hexagonal niobium diboride, ε_biax = -0.8% in the (10-10) plane / MS2 / DOS within ~0.2 eV of EF: 0.335 states/eV per atom / mean Fermi velocity ⟨vF⟩: 8.541 10⁵ m/s / E(ε) − E(0): 2.583 meV/atom / mean in-plane stress σ∥ (positive = tensile): -5.427 GPa
rhombohedral Ge5C3 (space group R3m, #160), in the unit cell of Si5C3 / rev-vdW-DF2 / DOS within ~0.2 eV of EF: 0.171 states/eV per atom
NaCaAsO4 (space group I-4) / WC / average volume per atom: 17.6 Å³/atom [experiment: NaCaAsO4 (Pnma): volume 14.32 Å³/atom (173 K, diffraction)]
monoclinic Ag4SiGeSe6 (space group Cm, #8) / PET-OMat-S (machine-learned potential) / average volume per atom: 26.1 Å³/atom
orthorhombic Ti2WPd3Ge3 (space group Amm2, #38) / DFT-PBEsol / DOS within ~0.2 eV of EF: 0.737 states/eV per atom / Voigt–Reuss–Hill shear modulus: 79.22 GPa / E_Hill: 208.2 GPa / polycrystalline Poisson's ratio ν (Hill average): 0.314 / longitudinal sound velocity vl (polycrystalline): 5.415 km/s / transverse wave speed cT in a polycrystalline solid: 2.818 km/s
InAl2GaAs2Sb2 (space group Pm), -0.75% biaxial strain in the (010) plane / DFT-HSE06 / calculated E_gap: 0.76 eV
monoclinic TiMo2SnS8 (space group P2/m, #10) / r²SCAN+D3(BJ) / mean nearest-neighbour (NN) distance of molybdenum for a coordination number of 6: 2.447 angstrom
tetragonal HgTaPd (space group P4/nmm, #129) / DFT-r2SCAN (remark: without LO-TO splitting) / ω_max(Γ): 202 cm⁻¹
LaScCu2O4 (space group P-3m1) / EV93 (remark: doubtful) / harmonic average of the effective mass of holes over crystal directions: 1.553 m₀
rhombohedral Ba2CoSn (space group R3m, #160) / PET-OMat-S (machine-learned potential) (remark: without LO-TO splitting) / ω_max(Γ): 172 cm⁻¹
trigonal InGa3P4 (space group P3m1, #156) / ωB97X (remark: doubtful: the run may have ended in a false, metastable or unconverged electronic or spin state) / calculated smallest direct gap: 5.983 eV
tetragonal YCo2SiSb (space group I4mm, #107) / rev-vdW-DF2 / ΔEf: -0.62 eV/atom